{"compound": "Ge1 In2 Se1", "space_group": "I-42d, no. 122", "method": "hybrid DFT (HSE06)", "calculated band gap [eV]": 0.42}
{"compound": "Ga2AlAsSe3", "space_group": "Cm", "method": "r²SCAN, from the elastic constants", "v_L (polycrystal) [km/s]": 4.19, "shear-wave speed in the polycrystal [km/s]": 2.46, "θ_D from the elastic constants C_ij [K]": 275}
{"compound": "Al1 Cu2 In1 Te4", "space_group": "I-4, no. 82", "system": "temperature: 300", "method": "Boltzmann equation in the hybrid HSE06", "HSE06-BTE ⟨κ_l⟩ at 300 K [W/(m·K)]": 6.71, "phonon thermal conductivity κ_ph in the direction where it is lowest, from the Boltzmann equation with HSE06 at 300 K [W/(m·K)]": 6.68, "max/min LTC anisotropy at 300 K (DFT-HSE06 + BTE)": 1.01, "phonon ⟨Γ/ω⟩ at 300 K (HSE06, BTE) [%]": 1.30, "relative coherence contribution to the lattice thermal conductivity at 300 K (BTE, HSE06) [%]": 1.00}
{"compound": "Bi1 Ca1 O3(100) surface", "space_group": "P2_1/c, no. 14", "method": "r²SCAN+rVV10", "γ_surf [J m⁻²]": 0.99}
{"compound": "Ga2 Pt2 Zn1", "space_group": "P-3m1, no. 164", "method": "r²SCAN+rVV10", "B_0 [GPa]": 162}
{"compound": "Ni5 Sr2 Zn5(100) surface", "space_group": "Cmmm, no. 65", "system": "ISPIN = 1", "method": "DFT (r2SCAN)", "E_vac − E_F [eV]": 3.75}
{"compound": "Ag1 C3 Ti4", "space_group": "P6_3/mmc, no. 194", "method": "DFT (r2SCAN)", "crystallographic density D_x [g/cm³]": 5.71, "formation energy with respect to competing phases [meV per atom]": 47, "E_coh [eV atom⁻¹]": 6.33, "density of states at the Fermi energy [per eV per atom]": 0.44}
{"compound": "O1 Re1 Sc3(110) surface", "space_group": "Cmcm, no. 63", "method": "DFT (r2SCAN)", "γ_surf [J m⁻²]": 1.19}
{"compound": "Hg2 Pm1 Te1", "space_group": "Cmcm, no. 63", "method": "r²SCAN+rVV10", "rigidity modulus [GPa]": 20, "tensile modulus [GPa]": 54}
{"compound": "Cd1 Mg4 S5", "space_group": "I-4m2, no. 119", "method": "hybrid DFT (HSE06)", "magnetic moment per atom [μB/atom]": 0.00}
{"compound": "Sc6 Se5 Si1(131) surface", "space_group": "C2/m, no. 12", "method": "DFT (r2SCAN)", "γ_surf [J m⁻²]": 0.63}
{"compound": "PdTeBr2", "space_group": "P-1", "method": "HSE06+D3", "magnetic moment per atom [μB/atom]": 0.00}
{"compound": "PbIn2O5", "space_group": "Cmcm", "system": "(110) surface", "method": "DFT (r2SCAN)", "γ_surf [J m⁻²]": 0.74}
{"compound": "Nb1 Pd1 Ti2", "space_group": "Fm-3m, no. 225", "method": "r²SCAN+rVV10", "ratio of the two largest principal plasma energies (smaller/larger)": 1, "flat-surface absorptance averaged over the solar spectrum [%]": 30, "visible light transmission (VLT) at 200 nm film thickness [%]": 0.00, "negative of the ratio of the real to the imaginary part of the permittivity at 555 nm": 0.54, "reflectivity at 555 nm [%]": 70, "555 nm reflectivity contrast between light polarizations [points]": 0}
{"compound": "Mg1 N5 Ti4", "space_group": "Immm, no. 71", "method": "r²SCAN, for the best-conducting or the mean polarisation", "remark": "above a zero of ε1 at 2.05 eV that is too damped to count", "first plasmon energy E_p (best-conducting or mean polarisation) [eV]": 11.73}
{"compound": "cobalt blue (CoAl2O4)", "observed": "ordered moment 2.4 μB (spinel, powder, for Co, 1.6 K, zero-field 59Co NMR with measured hyperfine coupling)", "method": "r²SCAN+U", "largest local moment [μB]": 2.50, "μ_0M_s [T]": 0.00, "energy by which FM order is favored over the best competing order [meV per magnetic atom]": -11}